Computed values

Within GGA-PBE, SbRuFe2O6 (space group R3) is found to have a volume of 11.5 Å³/atom. Within PET-OMat-S (machine-learned potential), AuAlSbCl (space group R3m) (under 1.5 GPa pressure) is found to have a volume of 24.3 Å³/atom. Within MACE-MPA-0+D3(BJ) (machine-learned potential), Cs2CdS2O6 (space group R-3m) (under 3 GPa pressure) is found to have a volume of 17.0 Å³/atom. Within CHGNet 0.3.0 (machine-learned potential), SnGe7 (space group Cm) (+1% equibiaxial strain in (001)) is found to have a volume of 25.4 Å³/atom. CaMn2PAs (space group P3m1) (at 4 GPa) was studied in PET-OMat-S (machine-learned potential), where its volume equals 17.1 Å³/atom. When Nb5Si3 (I4/mcm) is measured, the volume is 16.03 Å³/atom (diffraction). Within GGA-PBEsol, γ-Nb5Si3 is found to have a volume of 15.9 Å³/atom. Within PET-OMat-S (machine-learned potential), TiSi2C3 (space group P3m1) (-2.25% equibiaxial strain in (0001)) is found to have a volume of 11.0 Å³/atom. Experiment gives NiFe (P4/mmm) a volume of 11.49 Å³/atom (diffraction). Within r²SCAN, L10 NiFe (space group P4/mmm) is found to have a volume of 11.1 Å³/atom. ScTaFe4 (space group P-3m1) was studied in GGA-PBE, where its volume equals 13.6 Å³/atom. In2Al5BN8 (space group P3m1) (under 4.5 GPa pressure) was studied in PET-MAD-S 1.6 (machine-learned potential), where its volume equals 10.9 Å³/atom. Ti6CN5 (space group C2/m) was studied in GFN1-xTB (tight binding), where its volume equals 9.3 Å³/atom. AgBaF3 (space group Pm-3m) was studied in GGA-PBEsol, where its volume equals 18.1 Å³/atom. HfTiTa2Si8 (space group Pm) was studied in r²SCAN, where its volume equals 15.0 Å³/atom. HfSiC2 (space group Cm) was studied in SevenNet-0 (machine-learned potential), where its volume equals 12.4 Å³/atom. In the lab, unstrained Cu (Fm-3m) shows a volume of 11.81 Å³/atom (diffraction). hcp Cu (space group P63/mmc) (-1.6% biaxial strain in the (0001) plane) was studied in PBE+D3(BJ), where its volume equals 11.1 Å³/atom. Within GGA-PBEsol, Mg4TeSeS2 (space group Cm) is found to have a volume of 25.8 Å³/atom.